When AsFeO₃ (#160) (+2.25% [11̄00]/[0001] shear strain) is calculated with PBE, the total magnetic moment per atom is 0.00 Bohr magnetons per atom. When wurtzite GaN (P63mc) is calculated with PBEsol, the stiffness matrix element C33 is 380.4 GPa, the stiffness matrix element C44 is 91.14 GPa, the Poisson's ratio νH in the Hill approximation is 0.266, the Vickers hardness (empirical model) is 16.14 GPa, the longitudinal sound velocity vl (polycrystalline) is 7.409 km/s and the polycrystalline shear wave velocity is 4.182 km/s. As measured, it has a C33 of 398 GPa (wurtzite, single crystal, bulk), a C44 of 105 GPa (wurtzite), a Poisson's ratio of 0.23 (wurtzite), a Vickers hardness of 12 GPa, a longitudinal speed of sound of 7.8 km/s (from the single-crystal elastic constants) and a transverse speed of sound of 4.44 km/s (from the single-crystal elastic constants). When SnSi₅C₆ (#5) (at 10 gigapascals) is calculated with r2SCAN, the unit cell dimension a is 9.827 Å, the cell parameter along the b axis is 4.407 Å, the lattice parameter c is 6.223 Å, the density is 4.299 g/cm^3, the mean distance to the closest neighbouring atom is 1.877 Å and the minimum first-shell distance around Sn is 2.084 Å. When ordered GaP₀.₂₅As₀.₇₅ (#121) is calculated with WC, the V/N is 22.4 Å³ per atom.